DFT results

Compound	Symmetry	System	Theory	Remark	Result	experimental value
Hf₂ZrSe₃Te₃	Cm, no. 8	-	PBE+D3(BJ)	-	average spacing between neighboring layers 6.405 Å	-
SnGe	P21/m	-	PBE	-	length of lattice vector a 7.628 Å; b-axis lattice constant 4.398 Å; unit cell dimension c 10.75 Å	-
WMoS4	C2/m	sheet, 1 layer	PBE+D3(BJ)	-	VBM depth below vacuum 5.77 eV	-
SnMgO2	Aem2	sheet, 1 layer	rev-vdW-DF2	-	conduction band minimum below the vacuum level 3.38 eV	-
MoSeTe	P6̄m2, no. 187	-	LDA	-	ΔEf -0.45 eV per atom	-
Ge2SbGaTe5	P3m1	-	rev-vdW-DF2	-	ΔEf -0.12 eV per atom	-
MgO	-	(110) film, about 10 Å thick, with Zn for the outermost Mg	HSE06@PBE	-	VBM depth below vacuum 7.15 eV	-
CaAl2Si2-type BaCd2As2	P-3m1	-	PBEsol	doubtful: the gap is so narrow that the bands may be crossed or inverted	calculated direct band gap 0.121 eV	band gap = 0.73 eV (powder, photoluminescence)
ordered In₀.₅Al₀.₅GaO₃	R3, no. 146	-	MACE-MPA-0 (machine-learned potential)	-	elastic stiffness c44 72.32 GPa; maximum phonon frequency at Γ (simulation cell) 644.2 cm-1; mixing energy relative to InAl₃O₆ and InGa₃O₆ in the R3 structure -0.270 meV atom⁻¹; VRH Poisson's ratio 0.307; aggregate compressional wave velocity VP 7.013 km/s; polycrystalline transverse sound velocity 3.704 km/s	-
AlBNP	P3m1, no. 156	-	PBE+D3(BJ)	-	length of lattice vector a 3.161 Å; unit cell dimension c 6.476 Å	-
Ta3NbC4	P4/mmm	(110) surface, 6.7 Å film	PET-MAD-S 1.6 (machine-learned potential)	-	specific surface energy 1.57 J/m2	-
Ru2Al3	I4/mmm	-	PBEsol	-	length of lattice vector a 3.071 Å; unit cell dimension c 14.26 Å; density 6.989 g/cm³; mean nearest-neighbour (NN) spacing 2.538 Å; closest atom–atom distance 2.512 Å	-
SrSbBi	P4/nmm	-	RPBE	-	near-Fermi-level density of states (DOS, window half-width ≈ 0.4 eV) 0.394 states/eV per atom	-
Nb₂O₅	-	neutral oxygen vacancy (site 1 of 5) in a sheet, periodic cell with 28 atoms	PBEsol	-	VBM depth below vacuum 6.76 eV	-
GdYBr₆	C2, no. 5	atomically thin sheet, 1L	PBE+D3(BJ)	-	maximum local spin moment 6.766 μB	-
NaGaTe₂	I4/mcm, no. 140	(101) surface plane, 10.4 Å thick film	HSE06@PBE	-	conduction band minimum below the vacuum level 3.80 eV	-